Calculated properties

At the SevenNet-0 (machine-learned potential) level, B2 CoFe (Pm-3m) shows a heat of formation of -0.07 eV atom⁻¹.
According to DFT (PBEsol), a (001) slab of MgO (~8 Å thick) has a conduction band minimum below the vacuum level of 1.64 eV.
According to vdW-DF-cx, an As_Ge center (site 1 of 3) in BaGe5 (Imma, orthorhombic) (x_As = 10%) has a density of states N(E) averaged over approximately EF ± 0.4 eV of 0.323 states/eV per atom.
According to DFT (PBE), a (111) slab of α-AuTi3 (Pm-3m, cubic) (7.0 Å thick film) has a workfunction of 4.25 eV.
According to DFT (PBEsol), Zn substituting for Al (site 2 of 2) in In4Al2N5P (Cm) (1 in 4) (remark: doubtful) has a density of states N(E) averaged over approximately EF ± 0.4 eV of 0.045 states/eV per atom.
According to DFT-LDA, a Cd_Bi center (site 2 of 2) in ScBi2FeO6 (R3, rhombohedral) (1/6 substitution) has a net spin magnetization integrated over the cell of 14 μB and a max. atomic spin moment ms of 4.056 μB.
According to DFT-LDA, an ultrathin sheet of ZrHf2S6 has a VBM depth below vacuum of 6.50 eV.
At the DFT (PBEsol) level, a (0001) slab of α-quartz GeO2 (9.5 Å thick film) shows a VBM depth below vacuum of 8.24 eV.
According to r²SCAN+D3(BJ), an ultrathin sheet of HfTaS2Te2 (P2/m, monoclinic) (2 ML) has a calculated band gap Eg of 0.00 eV.
At the DFT (PBEsol) level, a (110) slab of chalcopyrite CuGaSe2 (I-42d, tetragonal) (5.9 Å thick film) shows a surface energy of 0.40 J/m².
According to r2SCAN meta-GGA, Ga2AlSb3 (Pm, monoclinic) has a lattice constant a of 7.538 Å, a lattice parameter b of 4.352 Å and a cell length c of 10.64 Å.
At the DFT (PBEsol) level, Lu2Si4TaNbO16 (P-4m2) shows a transverse acoustic velocity vT in polycrystalline form of 4.053 km/s and a Debye temperature from elastic wave velocities of 610.8 K.
At the PBE+D3 level, GaAlBi2 (P3m1) (under +2% of biaxial strain in the (0001) plane) shows a density of states N(E) averaged over approximately EF ± 0.4 eV of 0.082 states/eV per atom.
At the DFT (PBEsol) level, HfZr (P-6m2, hexagonal) shows a density of states N(E) averaged over approximately EF ± 0.2 eV of 0.909 states/eV per atom and a mean magnitude of the group velocity on the Fermi surface of 3.044 10⁵ m/s.
At the DFT (PBE) level, an Au_Ni center (site 5 of 5) in Pt3Ni5Si8 (Pm, monoclinic) (1/10 substitution) shows a density of states N(E) averaged over approximately EF ± 0.4 eV of 0.320 states/eV per atom.
At the r²SCAN+D3(BJ) level, an ultrathin sheet of 3R-InSe (2 ML) shows a conduction band minimum below the vacuum level of 4.48 eV. Measurements on InSe (layered, R3m) find an electron affinity of 4.45 eV (few layers).
According to DFT-LDA, the (11-20) surface of In3As2Sb (P3m1) (6.6 Å film) has a conduction band minimum below the vacuum level of 4.60 eV.
At the DFT (PBEsol) level, a neutral Al_Ga center in GaAl2As3 (I-4m2, tetragonal) (30-atom supercell) shows an average outward relaxation of the first-neighbor shell around the defect of -0.006 Å and a maximum host-atom displacement Δr_max of 0.006 Å.
At the DFT (PBEsol) level, the (010) surface of β-ZrSi (Cmcm) (14.8 Å film) shows a workfunction of 3.27 eV.
According to AM05, As substituting for S (site 3 of 3) in Cd4S3Se (P3m1) (1 in 12) (remark: doubtful: it includes the strain energy of another functional's geometry) has a substitution energy E_sub of 2.25 eV.
According to DFT (PBEsol), a P_O center in geikielite (MgTiO3) (R-3, rhombohedral) (x_P = 8.33%) has a calculated highest occupied to lowest unoccupied eigenvalue gap of 0.509 eV.
According to DFT (PBEsol), a (11-20) slab of HgZnTe2 (R3m, rhombohedral) (8.9 Å thick film) has a conduction band minimum below the vacuum level of 3.96 eV.
At the DFT (PBEsol) level, Li9Bi2Sb (Immm, orthorhombic) shows a calculated band gap Eg of 0.47 eV.
At the DFT (PBEsol) level, a (11-20) slab of GaAlSbBi (R3m, rhombohedral) (9.0 Å thick film) shows a calculated direct band gap of 0.735 eV.
According to DFT (PBE), N substituting for O in ceria (CeO2) (Fm-3m) (25% N) has a calculated widest DOS gap near the Fermi level EF of 1.159 eV and a calculated highest occupied to lowest unoccupied eigenvalue gap of 0.000 eV. Experimentally, undoped CeO2 (Fm-3m) has a band gap of 3.2 eV (bulk).
At the PET-OMat-S+D3(BJ) (machine-learned potential) level, a sheet of HfPtS4 (C2/m) (1 layer) shows a cleavage energy of 0.45 J/m².
According to DFT (PBE), a (100) slab of HfTiO4 (C2/m, monoclinic) (10.2 Å thick film) has a VBM depth below vacuum of 6.02 eV.
According to DFT (PBEsol), In3GaO6 (R3) has a density of 7.092 g/cm³, an average nearest-neighbor distance ⟨dNN⟩ of 2.050 Å, a lattice constant a of 5.393 Å, a cell length c of 14.23 Å, an average distance between Ga and its 6 nearest neighbours of 2.027 Å and an average distance between In and its 6 nearest neighbours of 2.193 Å.
According to revPBE+D3(BJ), an ultrathin sheet of BiSb3Te6 (Cm, monoclinic) (2 ML) has a calculated direct band gap of 0.483 eV. As measured, bulk BiSb3Te6 (alloy, R-3m) has a band gap of 0.17 eV (FTIR absorption edge).
According to HSE06@PBE, the (0001) surface of Y2O3 (R-3c) (10.1 Å film) has a VBM depth below vacuum of 4.78 eV.
According to DFT (PBEsol), Ag3VO4 (C2/c) has a cell volume per atom of 14.0 Å³ per atom. In the lab, it shows a volume of 14.55 Å³/atom (153 K, diffraction).
According to PW91, the (001) surface of α-cristobalite SiO2 (P41212) (7.1 Å film) has a conduction band minimum below the vacuum level of 3.97 eV. Experimentally, SiO2 (amorphous) has an electron affinity of 0.9 eV (298 K).